Simulation summary

A La-for-Ca substitution (La_Ca) in BaCaCuBiO5 (space group P4mm) (1/4 substitution) was studied in DFT-PBEsol, where its a-axis length equals 3.964 angstrom, its lattice parameter c equals 8.685 angstrom, its average of the 8 shortest interatomic distances from the doping site equals 2.503 angstrom and its change in cell volume per atom equals 0.872 %.

Within BEEF-vdW, a (110) surface slab of Pt3Ag7 (t_film ≈ 9 Å, surface ∥ parent {111}_cubic) is found to have a work function Φ of 5.02 eV.

A neutral missing Mo atom (v_Mo) in Zr2MoAu (space group P4/mmm) (32-atom supercell, elemental reference states) was studied in AM05 (remark: doubtful: it includes the strain energy of another functional's geometry), where its formation enthalpy equals 1.84 eV.

Neutral Se on the Sc site (Se_Sc) (site 1 of 2) in Sc6Sb3AsSe2 (space group C2/m) (calculated in a cell of 36 atoms) was studied in DFT (LDA), where its density of electronic states g(E) within roughly 0.4 eV on either side of the Fermi level equals 0.418 states/eV per atom.

Within hybrid DFT (HSE06), Zr2TiO6 (space group P42/mnm) is found to have a theoretical lowest direct band-gap energy E_dir of 4.322 eV.

Experimentally, BiInSe3 (alloy, R-3m) has a band gap of 0.85 eV (film, optical). Within DFT-PBEsol, the (100) surface of BiInSe3 (space group Pnma) (9.8 Å film) is found to have a theoretical band-gap energy of 0.81 eV.

The (11-20) face of RbLi2InCl6 (space group R-3) (9.6 Å thick film) was studied in hybrid DFT (HSE06), where its average nearest-neighbor distance ⟨dNN⟩ equals 2.466 angstrom, its vertical distance between the film's topmost and bottommost nuclei equals 9.201 angstrom and its minimum interatomic distance equals 2.266 angstrom.

Within DFT-PBEsol, a Se-for-S substitution (Se_S) in Mo4GaTe4S4 (space group I-4m2) (1/8 substitution) is found to have a substitution energy of 0.35 eV.

Within optPBE-vdW, P substituting for B in Pt3B (space group P6322) (1 in 6) (remark: doubtful) is found to have a substitution energy of 0.17 eV.

Within hybrid DFT (HSE06), a (10-10) surface slab of Sc2Co3Al (thickness: approx. 9 Å, indexing: ordered cell, substitution: Ni for outermost Co) is found to have a magnetic moment of 0.53 μB/atom.

Within DFT-PBEsol, the (11-20) surface of LaRhCuZn (space group R3m) (4.3 Å film) is found to have a surface energy σ of 1.32 J/m^2.

Within DFT (r2SCAN), the (010) face of Na2ZnPH (space group P21/m) (9.9 Å thick film) is found to have an ionization potential of 4.17 eV.

Within r2SCAN+D3(BJ), Br2ICl (space group C2/m) is found to have a mass density of 4.082 g/cc, an average nearest-neighbor distance ⟨dNN⟩ of 2.529 angstrom, an a-axis length of 17.18 angstrom, a length of lattice vector b of 6.736 angstrom, a lattice parameter c of 4.695 angstrom and an interaxial angle β in the conventional cell of 105.2 deg.

FePtNi6 (space group P-6m2) was studied in PET-OMat-S (machine-learned potential), where its isotropic shear modulus μ (Hill approximation) equals 77.61 GPa, its Hill-averaged Young's modulus equals 204.6 GPa, its elastic stiffness constant C11 equals 312.4 GPa, its elastic stiffness constant C12 equals 138.8 GPa, its elastic stiffness constant C13 equals 113.8 GPa and its elastic stiffness constant C33 equals 331.5 GPa.

Br substituting for B (site 4 of 4) in B3Si (space group Imma) (1 in 48) was studied in TPSS (remark: doubtful: it includes the strain energy of another functional's geometry), where its substitution energy equals 6.99 eV.

La substituting for Nb in β-Nb2C (space group P-31m) (1 in 18) was studied in DFT (r2SCAN), where its a-axis length equals 5.497 angstrom, its lattice parameter c equals 4.997 angstrom, its average of the 3 shortest interatomic distances from the doping site equals 2.476 angstrom and its change in cell volume per atom equals 3.287 %.